Calculated properties

compound; space group; system; theory; remark; result; lab value
Tl3Ca2USe6 (thallium calcium uranium selenide); C2/m; -; r²SCAN+rVV10; -; theoretical band gap 1.2 eV; -
Cs2AgF3 (cesium silver fluoride); C2/c; -; r²SCAN with spin–orbit coupling; -; "valence spin splitting 0.00 meV; valence spin splitting coefficient α 0.00 eV Å; conduction spin splitting 0.00 meV; conduction spin splitting coefficient α 0.00 eV Å"; -
C8H16N2O2; P21/c; -; r²SCAN+rVV10; -; "gap slope with pressure 23.8 meV/GPa; theoretical gap slope with log volume -0.28 eV; theoretical least direct gap slope with log volume -0.25 eV; hydrostatic bulk modulus 11.9 GPa"; -
La-Y-Pd compound La2YPd9; P4/mmm; -; r2SCAN; -; volume 18 Å³ per atom; -
KIrCl6 (potassium iridium chloride); C2/c; -; r²SCAN+rVV10 shifted to the HSE06 gap; -; "theoretical onset above band gap 0.02 eV; onset of direct absorption at 10 per μm 1.64 eV; direct absorption at 589 nm 25 per μm; efficiency of an ideal solar cell 0.5 μm thick by direct absorption 32.3 %"; -
Y-Ru-Al compound Y2Ru2Al; Immm; -; r2SCAN; -; "nearest neighbours (Ru–Al) 2.58 Å; nearest neighbours (Y–Ru) 2.97 Å"; -
quadruple perovskite SrCu3Sn4O12; -; 119Sn nuclear gamma resonance (NGR) spectrum; r2SCAN; -; "isomer shift against CaSnO3 or SnO2 (Sn) 0.09 mm/s; quadrupole splitting (Sn) 0.06 mm/s; field gradient Vzz (Sn) -0.67 ×10²¹ V/m²; field gradient's asymmetry (Sn) 0.00"; -
RbLiUCl6 (rubidium lithium uranium chloride); P-31c; -; HSE06; -; sizes of the largest moments within atomic spheres (U) 1.88 μB; -
C2H6N4O4PRb; Fdd2; -; HSE06; -; theoretical band gap 7.0 eV; -
Tl4TeSe2; Cmcm; -; r²SCAN+rVV10; -; "mean Bader basin volume (Tl) 30.3 Å³; mean Bader basin volume (Te) 40.0 Å³; mean Bader basin volume (Se) 33.1 Å³"; -
CsSrTmBr6; P312; -; r²SCAN+rVV10; 4f levels left out; "energy above hull 53 meV/atom; density 3.88 g/cm³"; -
Li2SrCaI6 (lithium strontium calcium iodide); R3; -; r²SCAN+rVV10; -; "energy above hull 28 meV/atom; cohesive energy 3.27 eV/atom; density 4.12 g/cm³; formation energy with spin-orbit coupling -1.639 eV/atom"; -
CaFeOSe; Pnma; -; r2SCAN; -; "gap slope with pressure 0.8 meV/GPa; theoretical gap slope with log volume -0.05 eV; theoretical least direct gap slope with log volume 0.04 eV; log moment slope with log volume 0.13; hydrostatic bulk modulus 63.4 GPa"; -
Mn2HfSe4 (manganese hafnium selenide); P4122; -; r2SCAN; -; energy of formation -1.2 eV per atom; -
calcium stannate; R-3c; -; r²SCAN shifted to the HSE06 gap; -; "refractive index at long wavelengths 1.91; electronic permittivity 3.64; refractive index at 589 nm 1.94; birefringence at long wavelengths 0.040; birefringence at 589 nm 0.039; Abbe number 36"; -
Nb4AlC3 MAX phase; -; -; r2SCAN; -; "states at the Fermi level per eV per atom of its element (Nb 4d) 0.45; states at the Fermi level per eV per atom of its element (Al 3p) 0.13; states at the Fermi level per eV per atom of its element (C 2p) 0.077"; -
Ag3InAl2Se6 (silver indium aluminum selenide); I-4; -; r²SCAN+rVV10; -; "electron mass (in the ab plane) 0.16 m_e; electron mass (along c) 0.15 m_e"; -
Zr-Rh-Zn compound Zr6Rh5Zn; Immm; -; r2SCAN; -; "nearest neighbours (Zr–Rh) 2.65 Å; nearest neighbours (Zr–Zn) 2.84 Å"; -
Er2MnC4 (erbium manganese carbide); P-1; -; r2SCAN; -; largest spin moment within a sphere without 4f moments 2.12 μB; -
CaY; P-3m1; -; r2SCAN; -; net moment 0.3 μB per atom; -
SrMn4S8 (strontium manganese sulfide); R-3m; -; r2SCAN; -; "shear modulus 18.2 GPa; Young's modulus 47.3 GPa; Poisson ratio 0.30; density 3.17 g/cm³; hydrostatic bulk modulus 36.9 GPa; universal anisotropy index 0.66"; -
SrZn3Sb3 (strontium zinc antimonide); R-3; -; r²SCAN+rVV10; -; "reflectance (450 nm) 41 %; reflectance (550 nm) 31 %; reflectance (633 nm) 28 %; reflectance (650 nm) 28 %"; -
Mg5I2O12; P1; -; r2SCAN; -; "nearest neighbours (I–O) 1.84 Å; nearest neighbours (Mg–O) 1.95 Å"; -
CoNi5As (cobalt nickel arsenide); P4/mmm; -; r2SCAN; -; "shear modulus 76.5 GPa; Young's modulus 202 GPa; Poisson ratio 0.32; density 8.65 g/cm³; hydrostatic bulk modulus 190 GPa; universal anisotropy index 0.96"; -
C20H10F10; P-1; -; r²SCAN+rVV10; -; volume 10 Å³ per atom; volume = 11.21 Å³/atom (293 K, diffraction)
phase II sodium sulfate; -; -; r²SCAN shifted to the HSE06 gap; -; "onset of direct absorption at 1 per μm 8.48 eV; theoretical onset above band gap 1.29 eV; onset of direct absorption at 10 per μm 9.27 eV; direct absorption at 589 nm 0.00 per μm; efficiency of an ideal solar cell 0.5 μm thick by direct absorption 0.0 %"; -
La6As3TeS2; C2/m; -; r²SCAN+rVV10; -; "colour CIELAB (L*) 57; colour CIELAB (a*) -9; colour CIELAB (b*) -4; colour CIELAB (C*) 10"; -
Ca-Rh-Ag compound Ca4RhAg2; R-3m; -; r2SCAN; -; "wavelength (dip in reflectance) 580 nm; reflectance (dip in reflectance) 64 %"; -
K3SbBr6; P21/c; -; r²SCAN+rVV10; -; theoretical band gap 3.3 eV; -
C8H24Ge4MnN2S10; I-4; -; HSE06; -; theoretical band gap 3.4 eV; -
KCO2N5; P21/c; -; r2SCAN; -; "nearest neighbours (O–N) 1.23 Å; nearest neighbours (N–N) 1.32 Å; nearest neighbours (C–N) 1.33 Å; nearest neighbours (K–N) 2.85 Å"; -
chalcopyrite CuInS2; I-42d; -; r2SCAN; -; "electrons per atom (filled shells, Cu 3d) 9.8; band centre from the valence band top (filled shells, Cu 3d) -1.72 eV; electrons per atom (filled shells, In 5s) 1.0; band centre from the valence band top (filled shells, In 5s) -7.17 eV; electrons per atom (filled shells, In 5p) 1.5; electrons per atom (filled shells, S 3p) 4.8"; -